MACE-MPA-0 (machine-learned potential) gives monoclinic Sc3AlSe4Te2 in C2 an atomic volume of 26.8 Å³/atom.
EAM (force field) gives orthorhombic Pt5PdCo2Ni4 in Imm2 an atomic volume of 12.7 Å³/atom.
SevenNet-0 (machine-learned potential) predicts that trigonal La3Te2S in P-3m1 has an atomic volume of 30.9 Å³/atom.
DFT-HSE06 predicts that tetragonal thallium metaperiodate (TlIO4) in I41/a has an atomic volume of 19.6 Å³/atom.
DFT-r2SCAN predicts that trigonal NbW4Mo in P3m1 has an atomic volume of 16.1 Å³/atom.
DFT-PBEsol gives tetragonal Sr4LiHgPd8Sb6 in I-42m an atomic volume of 22.2 Å³/atom.
DFT-PBEsol gives cubic CsRbCdNiF6 in F-43m (remark: not the ground state) an atomic volume of 15.5 Å³/atom.
PET-MAD-S 1.6+D3(BJ) (machine-learned potential) gives CN in Pnnm an atomic volume of 6.1 Å³/atom.
DFT-r2SCAN gives tetragonal Au5Cu in P4/mmm an atomic volume of 16.5 Å³/atom.
HSE06+D3 predicts that monoclinic Sn3Ge2S2Se8 in Cm has an atomic volume of 24.7 Å³/atom.
DFT-r2SCAN gives monoclinic Fr5Cl2I3 in C2/m an atomic volume of 54.8 Å³/atom.
As measured, LaTe (Fm-3m) has a volume of 32.91 Å³/atom (diffraction). BEEF-vdW predicts that rock-salt lanthanum monotelluride in Fm-3m has an atomic volume of 34.7 Å³/atom.
DFT-r2SCAN gives orthorhombic Zr2TiN in Immm an atomic volume of 16.9 Å³/atom.
DFT-HSE06 predicts that monoclinic Ba2Y2LiCuSe6 in Pm has an atomic volume of 27.3 Å³/atom.
r²SCAN+D3(BJ) predicts that Zr2TiS4Se2 in Cm has an atomic volume of 22.5 Å³/atom.
DFT-PBEsol gives rhombohedral Mn2Ni3Cu3 in R32 an atomic volume of 11.6 Å³/atom.